Calculated properties

Within r2SCAN, In3AlSb4 in Cm (+3% biaxial strain in the (010) plane) is found to have a mean atomic volume of 35.1 Å³ per atom. CuAu-I ordered GaInAs₂ in P-4m2, tetragonal was studied in PET-OMat-S (machine-learned potential), where its mean atomic volume equals 26.7 Å³ per atom. Within EDIP (force field), trigonal SiC in P3m1, trigonal (+3% [0001] uniaxial strain) is found to have a mean atomic volume of 10.6 Å³ per atom. Experimentally, unstrained SiC (24-layer polytype, R3m) has a volume of 10.37 Å³/atom (diffraction). triclinic FeMnLi₁₄O₉ in P1, triclinic was studied in PBE+U, where its mean atomic volume equals 9.6 Å³ per atom. Within PBEsol, Zr2Ti3N5 in R-3m is found to have a mean atomic volume of 10.3 Å³ per atom. Within PBE, rhombohedral BiPbAg₂Ca₄ in R-3m, rhombohedral is found to have a mean atomic volume of 27.9 Å³ per atom. tetragonal Hf₂SrBaO₆ in P4/mmm, tetragonal (ε_biax = +1.5% in the (001) plane) was studied in PBEsol, where its mean atomic volume equals 14.3 Å³ per atom. SnSi2O6 in C2 was studied in rigid-ion Morse (force field), where its mean atomic volume equals 14.8 Å³ per atom. Within PET-MAD-S 1.6 (machine-learned potential), HfWO5 in Pmn21 (at 5 GPa) is found to have a mean atomic volume of 13.8 Å³ per atom. Within SevenNet-l3i5 (machine-learned potential), Ti3Al5 in Pmmm (+1% uniaxial strain along [100]) is found to have a mean atomic volume of 16.1 Å³ per atom. Within LDA, CrFeCoSi in F-43m (at 20 GPa) (remark: doubtful) is found to have a mean atomic volume of 9.8 Å³ per atom. Ag3Zn3CdSn in Pmm2 was studied in PBE, where its mean atomic volume equals 19.0 Å³ per atom.